Simulation summary

Compound & Symmetry & System & Functional & Remark & Calculated E$_g$ [eV] & experiment \\
\hline
In$_3$AlSb$_4$ & R3m, No. 160 & - & HISS & - & 1.12 & - \\
Pd$_3$S$_2$ & R32, No. 155 & - & HISS & - & 0.00 & - \\
In$_5$PAs$_4$ & Imm2, No. 44 & - & HSE06 & - & 0.55 & - \\
Heusler TiCo2Al & Fm-3m & +1% uniaxial strain along [110] & vdW-DF-cx & - & 0.00 & - \\
Lu$_6$NbO$_{12}$ & R$\bar{3}$, No. 148 & - & HSE06 & - & 0.00 & - \\
Rb2HOBr & P21/m & -0.5% uniaxial strain along [001] & HSE06 & - & 5.00 & - \\
Sc$_2$ZrGa & P4/mmm, No. 123 & - & HSE06 & - & 0.00 & - \\
MgCdO$_2$ & R3m, No. 160 & at p = 4 GPa & LDA & - & 0.65 & - \\
HRhSe2 & Pmn21 & in the unit cell of HRhS2 & HSE12 & - & 0.73 & - \\
Ga4AlAs3N2 & C2 & at 8 GPa & HLE17 & - & 0.94 & - \\
Cu$_2$SiS$_3$ & Cmc2$_1$, No. 36 & -2% uniaxial deformation along [100] & HSE06 & - & 2.43 & unstrained Cu2SiS3 (Cc): band gap 2.56 eV (powder) \\
Pt2SSeTe2 & R3m & - & HSE06 & - & 0.00 & - \\
Ga$_4$BSb$_5$ & Imm2, No. 44 & - & N12 & - & 0.00 & - \\
CuAl$_2$SbSe$_2$ & I$\bar{4}$m2, No. 119 & in the CuAl$_2$AsSe$_2$ lattice & mBJ & - & 0.98 & - \\
bcc V & - & b.c.c. input cell & PBEsol & - & 0.00 & band gap 0 eV (a metal, no gap) \\
cinnabar CdTe & P3121 & -1.2% biaxial strain in the (10-10) plane & r2SCANh & - & 1.18 & unstrained CdTe (cubic, F-43m): band gap 1.45 eV \\
Pt5AlSn & P4/mmm & - & MS-PBEl & - & 0.00 & - \\
HgGa$_4$Bi$_4$Se & R3m, No. 160 & - & HSEsol+SOC & doubtful: so small a gap may close between the k-points & 0.02 & - \\
HfSSe & P3m1, No. 156 & at p = 2 GPa & GW (G0W0 from r2SCAN) & - & 1.08 & - \\
KLaZr$_2$O$_6$ & Imm2, No. 44 & - & HSE06 & - & 5.28 & - \\
ZrAl$_2$Ga & P4/mmm, No. 123 & in the ZrZn$_2$Ga lattice & PBEsol & - & 0.00 & - \\
YTeF & R-3m & - & DSH & - & 1.37 & - \\
BeCu$_2$Br$_3$Cl & Cm, No. 8 & - & BEEF-vdW & - & 1.93 & - \\
chalcopyrite AgFeSe$_2$ & - & - & r²SCAN & - & 0.67 & band gap 0.23 eV (chalcopyrite) \\